Calculated properties

## K2FrF3 in P-3m1, No. 164, -1.2% axial strain in the [0001] direction
DD-RSH-CAM results
calculated band gap: 10.85 eV

## ordered In0.25Ga0.75Te0.5S0.5 in P3m1, No. 156
HSE06+D3(BJ) results
calculated smallest direct gap: 0.690 eV

## CuAu-ordered InCuS2, -0.5% (001) biaxial strain
r2SCAN meta-GGA results
volume: 21.1 Å³/atom
lab value: unstrained InCuS2 (I-42d): volume 21.20 Å³/atom (diffraction)

## hexagonal TiB2, -2.25% axial strain in the [11-20] direction
HSE06 hybrid DFT results
lowest optical phonon at the zone centre (negative if imaginary): 533.4 cm⁻¹

## CuLaBaSe3 in Cmcm, No. 63, at the lattice parameters of BaYCuSe3
HSE06 hybrid DFT results
mean distance to the nearest neighbour: 2.664 Å
mean distance from the La site to its 6 nearest neighbours: 2.928 Å

## Ca2LiPSe in P4/mmm, No. 123, -1.5% (001) biaxial strain
HSE06 hybrid DFT results
calculated band gap: 2.07 eV

## Zn4BeS5 in I-4m2, No. 119, +2.4% (001) biaxial strain
AM05 results
energy relative to the unstrained cell: 6.403 meV/atom
mean in-plane stress, positive in tension: 2.322 GPa

## B2AsN in P-4m2
HSE06 hybrid DFT results
calculated band gap: 0.65 eV

## NbO in P-6m2, No. 187
GGA-PBEsol results
remark: without LO-TO splitting
highest zone-center phonon: 381 cm-1

## In4NiPd2 in R-3m, No. 166
r2SCAN meta-GGA results
formation energy: -0.30 eV/atom

## 8H-SiC
MEAM (force field) results
volume: 10.4 Å³/atom
lab value: volume 10.34 Å³/atom (8-layer polytype, diffraction)

## CaGeF6 in Fm-3m, No. 225
TM results
volume: 16.7 Å³/atom

## SrPb2O2I2 in C2/m
DD-r2SCANH+SOC results
calculated smallest direct gap: 3.775 eV

## SnCuLaS3 in P21/m, No. 11
r2SCAN meta-GGA results
remark: doubtful: it relaxed to a cell whose proportions differ from the given one's by over 8%
volume: 24.8 Å³/atom

## IrRbTe2 in P63/mmc, No. 194
GGA-PBEsol results
remark: doubtful
static dielectric constant: 15.0

## ZnGaInO4 in R3m, No. 160, -1.5% axial strain in the [1-100] direction
GGA-PBEsol results
energy relative to the unstrained cell: 1.291 meV/atom
uniaxial stress, positive in tension: -2.315 GPa

## PtTaSi in Pnma, No. 62
DFT-LDA results
volume: 14.7 Å³/atom

## SiGe4C in P3m1, No. 156, 1.5 GPa
GGA-PBEsol results
density of states within about 0.2 eV of the Fermi level: 0.104 states/eV per atom

## Ir5LiAl4 in P4/mmm
GGA-PBEsol results
resistivity at 300 K: 3.5 μΩ cm

## Cs2RuBr5Cl in I4mm
r2SCAN meta-GGA results
remark: doubtful: the cell and its end members may not have kept one structure
energy of mixing from Cs2RuBr6 and Cs2RuCl6 in the Fm-3m structure: -10.50 meV/atom

## GaSc6YN8 in Cmmm, No. 65
PET-MAD-S 1.6 (machine-learned potential) results
formation energy: -1.90 eV/atom

## A15 IrTi3 in Pm-3n, No. 223
GGA-PBEsol results
volume: 15.2 Å³/atom
lab value: volume 15.71 Å³/atom (diffraction)

## InLiP in P-3m1, No. 164
r2SCAN meta-GGA results
electron effective mass: 0.35 m_e

## InCuTi4C2 in P-6m2, No. 187
HSE03 results
calculated band gap: 0.00 eV

## GeSiCSn in R3m, No. 160
r2SCAN meta-GGA results
formation energy: 0.34 eV/atom

## MoZr7 in P4/mmm, No. 123
GGA-PBEsol results
density: 7.311 g/cm³
mean distance to the nearest neighbour: 2.961 Å
lattice constant a: 4.859 Å
lattice constant c: 7.067 Å
mean distance from the Zr site to its first shell of neighbours: 3.154 Å

## AuGeTaO5 in C2/c
r2SCAN+D3(BJ)-ATM results
electron effective mass: 0.57 m_e

## PtCo3Mg4Sb4 in P-43m, No. 215
DFT-LDA results
density of states within about 0.4 eV of the Fermi level: 0.765 states/eV per atom

## HfTiMoPd in P4mm
PET-OMat-S (machine-learned potential) results
remark: without LO-TO splitting
highest zone-center phonon: 262 cm-1

## Ga2AlAu3O6 in C2/m, No. 12
evGW0@PBEsol results
calculated smallest direct gap: 1.560 eV

## AuW in Cmme, No. 67, at the lattice parameters of NbAu
HSE06 hybrid DFT results
remark: without LO-TO splitting
highest zone-center phonon: 171 cm-1

## CdCaOS in P63mc, No. 186
AM05 results
hole mass (harmonic mean over directions): 0.515 m_e